Computed values

We ran PBE on monoclinic K$_2$SiO$_3$ (space group No. 15) and found that its mean distance from the Si site to its 3 nearest neighbours is 1.587 Å.
When monoclinic AgAlMo2O8 (space group P2) (biaxial ε∥ = -4.5%, (001) plane) is calculated with PBE, the volume is 10.9 Å³ per atom.
We ran LDA on a sheet of BiScSeTe2 (remark: doubtful: it includes the strain energy of another functional's geometry) and found that its energy of formation is -0.74 eV per atom.
We ran PBE0@PBE on SnMgGe2N4 (space group Cm) and found that its calculated band gap is 2.25 eV.
When CdHgO2 (space group P4/mmm) (+0.75% uniaxial strain along [100]) is calculated with PBEsol, the volume is 13.7 Å³ per atom. Experiment gives unstrained CdHgO2 (C2/m) a volume of 15.04 Å³/atom (diffraction).
We ran PBEsol on CoNi3Al4 (space group Pm) and found that its energy of formation is -0.54 eV per atom.
We ran r2SCAN on trigonal Al$_2$Ge$_2$O$_5$ (space group No. 164) (remark: doubtful: it includes the strain energy of another functional's geometry) and found that its energy of formation is -1.87 eV per atom.
When rhombohedral VSn$_3$S$_8$ (space group No. 166) is calculated with PBE, the volume is 23.4 Å³ per atom.
When a sheet of MoReS$_4$ is calculated with LDA, the work function is 4.61 eV.
When AuPb2Sn2 (space group Ccc2) is calculated with MACE-MPA-0 (machine-learned potential), the energy of formation is -0.05 eV per atom.
When perovskite CaTiO$_3$ (space group No. 62) (+2% isotropic strain within the (001) plane) is calculated with r2SCAN, the lattice constant a is 5.570 Å, the lattice constant b is 7.792 Å, the lattice constant c is 5.293 Å, the density is 3.930 g/cm³, the mean distance to the nearest neighbour is 2.047 Å and the shortest distance from Ti to its first shell of neighbours is 1.962 Å. Measurements on CaTiO3 (Pnma) find a = 5.436, b = 7.639, c = 5.379 Å (298 K, diffraction, on the paper's own axes). Measurements on unstrained CaTiO3 (Pnma) find a density of 4.02 g/cm³ (298 K).
When orthorhombic Au$_2$PbP$_2$ (space group No. 63) is calculated with MACE-MPA-0 (machine-learned potential), the energy of formation is -0.16 eV per atom.
We ran PW91 on cubic LaAlO$_3$ (+2.4% (001) biaxial strain, out-of-plane dimension fixed) and found that its mean electron mass is 0.58 electron masses.
We ran LAK on Al5Sb3As2 (space group I-4m2) (remark: doubtful: it includes the strain energy of another functional's geometry) and found that its energy of formation is -0.34 eV per atom.
We ran PBE on tetragonal ordered SrHf$_{0.5}$Zr$_{0.5}$O$_3$ (space group No. 87) and found that its calculated band gap is 3.82 eV.
We ran PBE on orthorhombic CuAuSn$_8$ (space group No. 21) and found that its lowest optical phonon at the zone centre (negative if imaginary) is 30.82 cm⁻¹.